AlGaO₃ [No. 160], 1 GPa by HSE06+D3(BJ) -> calculated band gap 4.36 eV; vs lab value: AlGaO3 (alloy, R-3c): band gap = 6.45 eV (film, XPS energy-loss onset)
Ba2Cu2Cd2S5 [C2/m] by r²SCAN+rVV10 -> volume per atom 22.6 Å^3/atom
PtFe₃B₂ [No. 42], fixed Fe₃NiB₂ cell by optB86b-vdW -> net spin moment 0.95 μB per atom
ordered AuBr₀.₅I₀.₅ [No. 101] by MS-B86bl -> calculated min. direct gap 1.719 eV
CuNiS₂ [No. 115] by LDA -> elastic tensor component C33 50.44 GPa, elastic tensor component C44 11.49 GPa, maximum zone-centre vibrational frequency of the computational cell 341.4 cm-1, Hill-averaged Poisson ratio 0.302
Cs2SrPbBi2 [P-4m2] by PBEsol -> volume per atom 45.6 Å^3/atom
IrGd [No. 194] by HISS -> calculated band gap 0.00 eV
Rb₂SeCl₄I₂ [No. 87] by r2SCAN -> density ρ 3.521 g cm⁻³, average nearest-neighbor distance 2.754 Å, lattice parameter a 7.653 Å, c 10.40 Å, avg. NN distance at the Se site (4 neighbors) 2.427 Å
La2SeSF2 [Imm2] by r2SCAN -> volume per atom 20.7 Å^3/atom
ordered SnSi₁.₅Ge₀.₅C₂ [No. 156] by PET-MAD-S 1.6 (machine-learned potential) -> minimum optical phonon frequency ω_min at the Γ point (imaginary modes negative) 76.53 cm-1
WC-type VN by PET-MAD-S 1.6 (machine-learned potential) -> E_form -1.39 eV per atom; vs lab value: VN (Fm-3m): formation enthalpy = -217 kJ/mol (298 K)
Hg₃BeTeS₃ [No. 160], uniaxial [1-100] strain of -2.4% by r2SCAN -> calculated min. direct gap 0.753 eV
2H-AlAgO₂, +1.12% [11-20]/[0001] shear strain by PBEsol on HSE06 bands+SOC -> electron mobility averaged over all directions at room temperature 101.1 cm²/(V s)
Sr2MgZr3N6 [C2/m] by r2SCAN -> hole effective mass (harmonic mean over directions) 0.441 m_0
ZnAlSbS [R3m], on the lattice of ZnAlAsS by HSE06 -> calculated band gap 0.56 eV
Hf₃Si₂ [No. 127] by OFR2 -> calculated band gap 0.00 eV